Computed values

At the HSEsol level, mullite-type Mn2BiO5 shows a calculated smallest direct band-gap energy Eg,dir of 2.90 eV. When Mn2BiO5 (Pbam) is measured, the band gap is 1.2 eV (approximate value).

At the G0W0 from r2SCAN, plus r2SCAN's shift by spin-orbit coupling level, CsSbSe2 (#14) (geometry from r2SCAN plus rVV10 nonlocal correlation) shows a calculated smallest direct band-gap energy Eg,dir of 2.58 eV.

According to PBE+U, scheelite WCaO4 has a calculated smallest direct band-gap energy Eg,dir of 4.26 eV.

According to LAK, NiTa2O6 (P42/mnm) has a calculated smallest direct band-gap energy Eg,dir of 2.91 eV.

At the BEEF-vdW level, chalcopyrite AgAlS2 (I-42d) shows a calculated smallest direct band-gap energy Eg,dir of 2.08 eV. As measured, it has a band gap of 3.13 eV (chalcopyrite).

At the r2SCAN0 level, KSb (#14) (geometry from r2SCAN plus rVV10 nonlocal correlation) shows a calculated smallest direct band-gap energy Eg,dir of 2.02 eV. In the lab, it shows a band gap of 0.9 eV.

At the DFT-HSE06 level, cubic ZnS shows a calculated smallest direct band-gap energy Eg,dir of 3.27 eV. Experiment gives it a band gap of 3.8 eV (cubic, single crystal).

At the HSE06+D3 level, gamma-WBi2O6 shows a calculated smallest direct band-gap energy Eg,dir of 3.33 eV.

At the revPBE+D3 level, mixed-valence perovskite AuCsCl3 shows a calculated smallest direct band-gap energy Eg,dir of 0.70 eV.

At the r2SCAN0 level, β-K2SO4-type Tl2SeO4 (remark: it relaxed far from the starting structure) shows a calculated smallest direct band-gap energy Eg,dir of 5.70 eV.

At the HSEsol level, ZrCuRbS3 (#63) shows a calculated smallest direct band-gap energy Eg,dir of 1.45 eV. In experiments on ZrCuRbS3 (Cmcm), the band gap is 1.44 eV (diffuse reflectance).

At the CAM-B3LYP level, B4C (#8) (r2SCAN-optimized structure) shows a calculated smallest direct band-gap energy Eg,dir of 7.06 eV. Experiment gives B4C (R-3m) a band gap of 2.09 eV (boron carbide, exact stoichiometry not stated; later revised value).

According to G0W0 from r2SCAN, zinc-blende InAs (F-43m) (on the r2SCAN+rVV10 structure) has a calculated smallest direct band-gap energy Eg,dir of 0.39 eV. In experiments on InAs (F-43m), the band gap is 0.35 eV (cubic, 293 K).

At the G0W0 from PBE level, m-HfO2 (r2SCAN-optimized structure) shows a calculated smallest direct band-gap energy Eg,dir of 6.03 eV. Experiment gives it a smallest direct gap of 5.61 eV (monoclinic, powder, 300 K, diffuse reflectance).

According to DFT-HSE06, SnF4 (I4/mmm) has a calculated smallest direct band-gap energy Eg,dir of 5.99 eV.

At the r2SCAN0 level, Pb2Nb2O15Se4 (#15) shows a calculated smallest direct band-gap energy Eg,dir of 4.95 eV.

According to DFT-HSE06, SbSBr (#62) has a calculated smallest direct band-gap energy Eg,dir of 2.58 eV. Experimentally, it has a band gap of 2.2 eV (single crystal, photoconductivity spectrum).

According to r2SCAN0, KInTe2O6 (#62) (r2SCAN-optimized structure) has a calculated smallest direct band-gap energy Eg,dir of 5.06 eV.

At the MS2 level, CsSc(SeO3)2 (Pnma) shows a calculated smallest direct band-gap energy Eg,dir of 4.74 eV. In experiments on it, the optical gap is 5.2 eV (298 K, UV-vis diffuse reflectance).

According to RPBE, InKS2 (#15) has a calculated smallest direct band-gap energy Eg,dir of 2.08 eV.

At the PBE0 level, RbSb (P212121) shows a calculated smallest direct band-gap energy Eg,dir of 1.73 eV. Experiment gives RbSb (P212121) a band gap of 0.88 eV.

At the CAM-B3LYP level, Bi7O5F11 (#5) (r2SCAN-optimized structure) shows a calculated smallest direct band-gap energy Eg,dir of 8.26 eV. When it is measured, the band gap is 4.05 eV (UV-vis diffuse reflectance).

According to evGW0, cubic SnBaO3 (#221) (r2SCAN-optimized structure) has a calculated smallest direct band-gap energy Eg,dir of 3.64 eV. When it is measured, the smallest direct gap is 3.57 eV (cubic perovskite, single crystal, 300 K, STEM-EELS).

According to DFT-PBE, ordered scheelite-type Mo2FeBi3O12 has a calculated smallest direct band-gap energy Eg,dir of 1.39 eV.